DFT results

crystal & space group & system & lab value & theory & remark & result \\
\hline
Ir1 Ta7 & I4/mmm, tetragonal & - & - & HSE06 & - & formation enthalpy -0.28 eV per atom \\
Al3 As2 P1 & Imm2, orthorhombic & - & - & PET-MAD-S 1.6 (machine-learned potential) & - & formation enthalpy -0.65 eV per atom \\
lanthanum(III) oxide (La$_{2}$O$_{3}$) & R$\bar{3}$c, rhombohedral & - & La2O3 (P-3m1): band gap = 5.5 eV (optical edge) & HSE06 & - & calculated bandgap 5.19 eV \\
Ga2 Hf3 In1 Ir3 Mg3 & Imm2, orthorhombic & - & - & vdW-DF3-opt1 & doubtful & orientationally averaged effective hole mass (harmonic average) 0.542 m_0 \\
Ag1 Bi1 F6 Li2 & R3, rhombohedral & - & - & PBEsol+D3(BJ) & - & calculated bandgap 3.28 eV \\
Ge1 Hf1 O8 Sn2 & Cmmm, orthorhombic & - & - & LDA & - & formation enthalpy -2.44 eV per atom \\
famatinite Cu3SbS4 & I-42m & +0.8% biaxial strain in the (100) plane & unstrained Cu3SbS4 (famatinite, I-42m): band gap = 0.74 eV (298 K) & WC & - & calculated bandgap 0.00 eV \\
Cu1 Hg1 Li1 Pb1 Te4 & I$\bar{4}$, tetragonal & - & - & PBEsol & - & formation enthalpy -0.22 eV per atom \\
B2 ScRu & Pm$\bar{3}$m, cubic & - & - & PET-OMAD-S (machine-learned potential) & - & polycrystalline P-wave velocity 5.190 km s⁻¹; transverse elastic wave velocity in the polycrystal 2.525 km s⁻¹; elastic Debye temperature θ$_{D}$ 336.3 K \\
B1 Na1 O4 Ti1 & I$\bar{4}$, tetragonal & - & - & r2SCAN & - & formation enthalpy -2.81 eV per atom \\
Ni5PdCu2 & I4/mmm & - & - & HSE06 & doubtful & formation enthalpy -0.07 eV per atom \\
cubic spinel MgV$_{2}$O$_{4}$ & - & +1.6% uniaxial strain along [001], other dimensions held & - & r2SCAN+rVV10 & not the ground state & net magnetization 0.57 μ_B/atom \\
Ag1 Ge2 Zr1 & P4/nmm, tetragonal & - & - & HSE06 & - & minimum optical phonon frequency ω$_{min}$ at the Γ point (imaginary modes negative) 77.22 1/cm \\
LiHg2AlSe4 & I-4 & +3% biaxial strain in the (110) plane, other dimensions held & - & LC-ωPBE+SOC & - & calculated minimum direct band gap 5.873 eV \\
Ti2VMoC4 & R3m & - & - & BEEF-vdW & - & calculated bandgap 0.00 eV \\
As2 O8 Sr1 Zr1 & C2/m, monoclinic & - & - & r2SCAN & - & minimum optical phonon frequency ω$_{min}$ at the Γ point (imaginary modes negative) -41.16 1/cm; average high-frequency dielectric constant 3.118; polarization-averaged long-wavelength refractive index 1.766 \\